In the lab, unstrained TaAl3 (I4/mmm) shows a volume of 15.75 Å³/atom (293 K, diffraction). EAM (force field) predicts that D022 TaAl<sub>3</sub> ((001) biaxial strain, ε = +1%) has an average volume per atom of 16.9 Å³ per atom.